Crystal	Symmetry	System	Functional	Remark	Result	experiment
TaNb2AlB8	No. 191	tantalum-site titanium, 1 in every 4 substituted	DFT (r2SCAN)	-	lattice constant a 3.050 Å; lattice constant c 13.44 Å; mean distance from the doped site to its 12 nearest neighbours 2.399 Å; change in volume per atom -0.446 %	-
KEuPdO3(100)	No. 12	film thickness 18.9 Å	hybrid DFT (HSE06)	-	largest spin moment on one atom 6.020 μB	-
CuHgInTe3(010)	No. 8	film thickness 8.9 Å	hybrid DFT (HSE06)	-	calculated smallest direct gap 1.481 eV	-
Cs2Zn2STe2(110)	No. 12	film thickness 4.1 Å	hybrid DFT (HSE06)	-	surface energy 0.14 J/m2	-
In3Ga2Te5(110)	No. 139	film thickness 6.1 Å	hybrid DFT (HSE06)	doubtful: it includes the strain energy of another functional's geometry	surface energy 0.11 J/m2	-
MgHg2ZnS4	R3m	-	SevenNet-l3i5 (machine-learned potential)	without LO-TO splitting	highest zone-center phonon 344 cm-1	-
NaFeO6I	No. 149	-	LDA+U	-	largest spin moment on one atom 2.014 μB	-
V4MoCr3	No. 47	-	revTPSS	-	density of states within about 0.4 eV of the Fermi level 0.987 states/eV per atom	-
BaPd2Bi3	No. 166	neutral barium-site vacancy, 24-atom simulation cell	DFT (r2SCAN)	-	mean outward shift of the defect site's first shell of neighbours -0.171 Å; largest shift of a host atom 0.185 Å	-
SnSiO4(010)	No. 65	film thickness 12.9 Å	PBEsol+D3(BJ)	-	ionization potential 7.29 eV	-
KTlCdSnTe4(010)	No. 23	film thickness 8.4 Å	DFT-PBEsol	-	ionization potential 5.52 eV	-
ZrTaIr2	P4/mmm	(110) surface, 6.3 Å film	DFT (r2SCAN)	-	mean distance to the nearest neighbour 2.717 Å; distance between the film's outermost nuclei 4.726 Å; shortest distance between two atoms 2.608 Å	-
Pd3Al	No. 140	aluminum-site lead, 1 in every 8 substituted	r2SCAN+SOC	-	density of states within about 0.4 eV of the Fermi level 0.510 states/eV per atom	-
MnOF2(010)	No. 14	film thickness 12.3 Å	SevenNet-0 (machine-learned potential)	-	surface energy 0.37 J/m2	-
HfNbAu(100)	No. 129	film thickness 8.5 Å	DFT (r2SCAN)	-	work function 3.76 eV	-
Fe3O4	No. 38	iron-site calcium (site 1 of 2), 1 in every 18 substituted	v2-sregTM	-	spin polarisation near the Fermi level -1.10 %; net spin moment of the cell 4.552 μB; largest spin moment on one atom 3.800 μB	-
antifluorite Mg2Ge	-	-	hybrid DFT (HSE06)	-	calculated band gap 0.51 eV	band gap = 0.55 eV (cubic)
InSn2Te3(11-20)	No. 164	film thickness 8.8 Å	hybrid DFT (HSE06)	doubtful: it includes the strain energy of another functional's geometry	surface energy 0.16 J/m2	-
MoCr4	No. 87	-	DFT-PBEsol	-	bulk modulus 276 GPa	-
YAlSi2	P-3m1	(10-11) surface, 10.1 Å film	r2SCAN+SOC	doubtful: it includes the strain energy of another functional's geometry	surface energy 1.45 J/m2	-
AgAlSe2	No. 84	-	hybrid DFT (HSE06)	-	volume 32.8 Å³/atom	AgAlSe2 (I-42d): volume = 23.83 Å³/atom (diffraction)
Al2VO5(001)	No. 63	film thickness 14.3 Å	DFT-PBEsol	-	density of states within about 0.2 eV of the Fermi level 0.220 states/eV per atom; spin polarisation near the Fermi level 100 %; largest spin moment on one atom 0.982 μB	-
RuS	-	sheet	vdW-DF3-opt2	-	work function 4.89 eV	-
RuIrCu	-	(101) film, ≈10 Å thick, Cu → Ni substitution at the outermost Cu sites	HISS	-	density of states within about 0.2 eV of the Fermi level 0.627 states/eV per atom	-
ZnNbF6	No. 148	neutral niobium-site vacancy, 32-atom simulation cell	DFT (r2SCAN)	-	mean outward shift of the defect site's first shell of neighbours 0.593 Å; largest shift of a host atom 0.643 Å	-
θ-Al2Cu	-	aluminum-site antimony, dopant: Sb, 6.25%	WC	-	density of states within about 0.4 eV of the Fermi level 0.298 states/eV per atom	-
CoPt3Cu4	No. 2	-	HISS	-	magnetic moment 0.30 μB/atom	-
Ba3FeSb2O6	P-3m1	neutral Sb vacancy, 36-atom cell, from the pure elements	DFT-PBEsol	not the ground state	formation energy 0.22 eV	-
GaAlNAs	No. 17	neutral gallium-site vacancy, 32-atom simulation cell	DFT (r2SCAN)	-	density of states within about 0.4 eV of the Fermi level 0.165 states/eV per atom	-
Sc5Ru4Pt(101)	No. 123	film thickness 6.2 Å	DFT (r2SCAN)	-	surface energy 2.27 J/m2	-
LaHf2Ir2	I4/mmm	-	DFT (r2SCAN)	-	density of states within about 0.4 eV of the Fermi level 0.779 states/eV per atom	-
GdNbO4	C2/c	(010) surface, 5.5 Å film	DFT (r2SCAN)	-	largest spin moment on one atom 6.904 μB	-